At the GFN1-xTB (tight binding) level, ordered GaP0.5As0.5 (Cm, No. 8) (+1.6% uniaxial strain along [001], other dimensions held) shows a strain energy of 1.910 meV per atom and a σ_uniaxial (tensile > 0) of 1.632 GPa.
According to DFT-PBEsol, W2ZrN3 (I4/mmm, No. 139) has a volume of 10.5 A^3/atom.
At the DFT-PBEsol level, stannite SnHgCu2Se4 (I-42m, No. 121) (+3% uniaxial strain along [001]) (remark: doubtful) shows a σ_uniaxial (tensile > 0) of 1.026 GPa.
At the DFT-PBEsol level, NiLiP2O7 (C2, No. 5) (-0.8% biaxial strain in the (100) plane) shows a calculated band gap of 0.00 eV.
According to PET-OMat-S (machine-learned potential), RuW (P4/mmm, No. 123) has a stiffness matrix element C44 of 155.0 GPa, a Hill-averaged Poisson ratio of 0.313, a longitudinal sound speed in the polycrystalline material of 5.386 km/s, a speed of sound (shear waves, polycrystal) of 2.811 km/s and an elastic Debye temperature θ_D of 379.5 K.
According to PET-MAD-S 1.6 (machine-learned potential), rock-salt lithium iodide has a volume of 26.8 A^3/atom. When it is measured, the volume is 27.00 Å³/atom (diffraction).
According to DFT-PBEsol, Al7Co (P2/m, No. 10) (-1.5% biaxial strain in the (001) plane) has a volume of 14.6 A^3/atom.
At the rigid-ion Morse (force field) level, zinc metastannate (C2/m, No. 12) shows a bulk elastic modulus of 150 GPa.